Computed values

InGaAlAs3 (P3m1) was studied in GFN1-xTB (tight binding), where its elastic modulus C$_{44}$ equals 12.52 GPa, its Voigt-Reuss-Hill Poisson ratio ν$_{VRH}$ equals 0.367, its Vickers hardness H$_V$ from an empirical formula equals 2.651 GPa, its v$_L$ (polycrystal) equals 4.068 km s⁻¹, its polycrystalline shear wave velocity equals 1.862 km s⁻¹ and its Debye characteristic temperature from elastic data equals 217.1 K.

Within PET-OMat-S (machine-learned potential), B$_4$AlNP$_4$ (#160) is found to have an elastic modulus C$_{44}$ of 113.8 GPa, a Voigt-Reuss-Hill Poisson ratio ν$_{VRH}$ of 0.161, a v$_L$ (polycrystal) of 10.66 km s⁻¹, a polycrystalline shear wave velocity of 6.775 km s⁻¹ and a Debye characteristic temperature from elastic data of 976.6 K.

Measurements on SiO2 (P3221) find a C44 of 58.26 GPa (α-quartz), a Poisson's ratio of 0.084 (low quartz, 296 K), a longitudinal speed of sound of 5.73 km/s (quartz, single crystal, 293 K), a transverse speed of sound of 4.09 km/s (295 K, Voigt-Reuss-Hill average of measured elastic constants) and a Debye temperature of 563 K (from elastic constants, acoustic-resonance spectroscopy). alpha-quartz SiO2 (P3221) was studied in rigid-ion Morse (force field), where its elastic modulus C$_{44}$ equals 49.43 GPa, its Voigt-Reuss-Hill Poisson ratio ν$_{VRH}$ equals 0.106, its v$_L$ (polycrystal) equals 5.933 km s⁻¹, its polycrystalline shear wave velocity equals 3.940 km s⁻¹ and its Debye characteristic temperature from elastic data equals 550.3 K.

Within PET-OMAD-S (machine-learned potential), ordered Ge$_{0.875}$Si$_{0.125}$ (#156) is found to have an elastic modulus C$_{44}$ of 37.01 GPa, a Voigt-Reuss-Hill Poisson ratio ν$_{VRH}$ of 0.244, a Vickers hardness H$_V$ from an empirical formula of 6.338 GPa, a v$_L$ (polycrystal) of 4.990 km s⁻¹, a polycrystalline shear wave velocity of 2.903 km s⁻¹ and a Debye characteristic temperature from elastic data of 340.4 K.